We ran GGA-PBEsol on a Si dopant on a Ge site (Si_{Ge}) (site 5 of 5) in C1 Ge5 Sn6 in P1 (1/10 substitution) and found that its energy of substitution is 0.2 eV.
We ran r²SCAN on magnesium copper gold germanide (Mg4CuAu2Ge) in C2/m and found that its density is 7.597 g/cc, its mean NN distance is 2.775 angstrom, its a-axis lattice constant is 15.28 angstrom, its lattice parameter b is 4.560 angstrom, its c lattice constant is 7.989 angstrom and its lattice parameter β (conventional cell) is 99.78 degrees.
When Bi substituting for Se in ZnGa2Se4 in P-42m (1 in 16) is calculated with r²SCAN+rVV10, the total spin magnetic moment of the cell is 1 μ_B and the maximum spin magnetic moment on a single atom is 0.276 μ_B.
We ran OFR2 on C1 Fe2 Si2 Y2 in C2/m and found that its computed E_gap is 0.0 eV. Measurements on it find a band gap of 0 eV (a metal, no gap).
We ran LDA on Zn3CdAs4O14 in P1 (remark: doubtful: it includes the strain energy of another functional's geometry) and found that its formation energy is -1.5 eV atom⁻¹.
We ran HSE on the (001) surface of low cristobalite (silicon(IV) oxide) (5.3-Å-thick slab) and found that its computed E_gap is 5.2 eV. Experimentally, bulk SiO2 (quartz, P3121) has a band gap of 9.0 eV (approximate).
When the (100) surface of Au-In-Sn compound Au6In2Sn in C2/m (8.7-Å-thick slab) is calculated with GGA-PBEsol (remark: doubtful), the average DOS within approximately ±0.2 eV of the Fermi level is 0.318 states/eV per atom.
We ran r²SCAN+SOC on a neutral Si-on-Au antisite defect (Si_{Au}) in yttrium gold silicide (YAuSi) in P-6m2 (36 atoms per supercell) and found that its average DOS within approximately ±0.4 eV of the Fermi level is 0.459 states/eV per atom.
When the Cr-Ru compound CrRu5 in Cm is calculated with HSE, the average DOS within approximately ±0.2 eV of the Fermi level is 0.704 states/eV per atom.
When a Mg dopant on an Al site (Mg_{Al}) (site 3 of 4) in Al2 Ga1 N2 P1 in P3m1 (1/16 substitution) is calculated with HSE, the energy of substitution is 0.1 eV.
When palladium(IV) fluoride in I41md is calculated with GGA-PBEsol (remark: doubtful: the cell is unstable against strain in DFT), the C11 is 115.6 GPa, the C12 is 31.23 GPa, the C13 is 32.28 GPa, the C33 is 37.01 GPa and the C44 is 20.95 GPa.
When a F dopant on an O site (F_{O}) (next to 1 B and 1 P) in stillwellite-type barium borophosphate (1/15 substitution) is calculated with r²SCAN, the total spin magnetic moment of the cell is 1 μ_B and the maximum spin magnetic moment on a single atom is 0.320 μ_B.
When a Pd dopant on a Rh site (Pd_{Rh}) in Ba-Rh-In compound BaRh2In9 in P6/mmm (1/4 substitution) is calculated with HSE, the average DOS within approximately ±0.4 eV of the Fermi level is 0.266 states/eV per atom.
When the (10-11) surface of Pd-Au-In compound Pd6AuIn8 in R-3 (12.5-Å-thick slab) is calculated with GGA-PBEsol, the surface energy σ is 1.1 J/m2.
When Be3 S1 Te3 Zn1 in R3m is calculated with HSE, the volume is 22 Å3/atom.
We ran r²SCAN+D3(BJ) on a two-dimensional structure of Mo2 S1 Se3 in Pmc21 (1-layer) (remark: doubtful) and found that its E_vac − E_CBM is 4.2 eV.
We ran rev-vdW-DF2 on the (110) surface of lanthanum platinum phosphide (La3Pt3P2) in Cmcm (7.8-Å-thick slab) and found that its average DOS within approximately ±0.2 eV of the Fermi level is 0.635 states/eV per atom.
We ran HSE on the (100) surface of strontium dioxide in Cmcm (12.9-Å-thick slab) and found that its computed E_gap is 3.9 eV.
We ran GGA-PBEsol on the (001) surface of Pt-Ni-Zn compound Pt6Ni5Zn in Immm (11.4-Å-thick slab) and found that its electron work function is 5.4 eV.
When a neutral Au self-interstitial (Au_{i}) in francium gold selenide (FrAuSe) in Cmcm (24 atoms per supercell) is calculated with r²SCAN, the maximum atomic displacement in the host lattice is 0.548 angstrom.
We ran r²SCAN on an In dopant on a Pt site (In_{Pt}) in Pt-Al compound Pt2Al3 in P-3m1 (8.33% In doping) and found that its average DOS within approximately ±0.4 eV of the Fermi level is 0.171 states/eV per atom.
When a (0001) slab of Mo-Ru compound MoRu2 (≈13 Å thick, Ru → Fe substitution at the outermost Ru sites) is calculated with PBEsol+SOC, the net spin moment is 0.8 μ_B/atom.
We ran EAM (force field) on the Ti-Co-Pd compound Ti2Co2Pd in P4/mbm (remark: without LO-TO splitting) and found that its highest phonon wavenumber at q = 0 (without LO–TO splitting) is 359 1/cm.
When the (001) surface of potassium hexafluoroarsenate(V) in C2/m (8.4-Å-thick slab) is calculated with HSE12, the E_vac − E_CBM is 2.9 eV.